Computed values

When CaYAgTe3 in Cmcm is calculated with MACE-MPA-0 (machine-learned potential), the atomic volume is 30 Å³ per atom. We ran SevenNet-l3i5 (machine-learned potential) on hexagonal GeOsSc in P6̄2m and found that its atomic volume is 16 Å³ per atom. When monoclinic PtSSe₃V in Cm is calculated with rVV10, the atomic volume is 21 Å³ per atom. We ran GAM on tetragonal As₄BeGe₂Zn in I4̄ and found that its atomic volume is 23 Å³ per atom. When LiAgSO4 in I-4 is calculated with HSE06, the atomic volume is 14 Å³ per atom. We ran r²SCAN+D3(BJ)-ATM on monoclinic As₂InPd₇Sb₂ in C2/m and found that its atomic volume is 19 Å³ per atom. We ran r²SCAN+D3(BJ) on TaNbCl6Br2 in C2 and found that its atomic volume is 26 Å³ per atom. When orthorhombic FeHf₅Sn₂Zr in Amm2 is calculated with r²SCAN, the atomic volume is 21 Å³ per atom. We ran r²SCAN on orthorhombic O₈SiTi₂Zr in Cmmm and found that its atomic volume is 10 Å³ per atom. When D0a Cu₃Ti is calculated with r²SCAN+D3(BJ), the atomic volume is 12 Å³ per atom. We ran r²SCAN on orthorhombic Br₂I₂K₂Te in Fmmm and found that its atomic volume is 40 Å³ per atom. We ran SevenNet-0 (machine-learned potential) on B2 AuTm and found that its atomic volume is 22 Å³ per atom. In the lab, it shows a volume of 21.80 Å³/atom (diffraction). We ran r²SCAN on CuHfP2 in P4/nmm and found that its atomic volume is 15 Å³ per atom. We ran GFN1-xTB (tight binding) on tetragonal Al₃As₂GaP₂ in I4/mmm and found that its atomic volume is 17 Å³ per atom. We ran PBEsol on orthorhombic Al₂AsIn₂PSb₂ in Cmm2 and found that its atomic volume is 28 Å³ per atom. When Bi2Te3 in Cm is calculated with SevenNet-0+D3(BJ) (machine-learned potential), the atomic volume is 34 Å³ per atom. Measurements on Bi2Te3 (R-3m) find a volume of 33.87 Å³/atom (diffraction). We ran PBEsol on hexagonal AuPt₂Y₃Zn₃ in P6̄2m and found that its atomic volume is 19 Å³ per atom. When Ag4Cu in R-3m is calculated with MACE-MPA-0 (machine-learned potential), the atomic volume is 17 Å³ per atom. When tetragonal BiPd₁₂SbY₂ in I4/mmm is calculated with r²SCAN, the atomic volume is 17 Å³ per atom. We ran r²SCAN on orthorhombic AsCaIr₄LaP₃ in Imm2 and found that its atomic volume is 18 Å³ per atom. When CdSbAsO5 in P-1 is calculated with r²SCAN, the atomic volume is 14 Å³ per atom. When rhombohedral KNbO3 in R3m is calculated with mBEEF, the atomic volume is 13 Å³ per atom. As measured, KNbO3 (P4mm) has a volume of 12.98 Å³/atom (diffraction). We ran PBEsol on orthorhombic Ni₂Pt₂ScZn in Imm2 and found that its atomic volume is 14 Å³ per atom. When Sc6As4TeS in C2/m is calculated with PBEsol, the atomic volume is 20 Å³ per atom.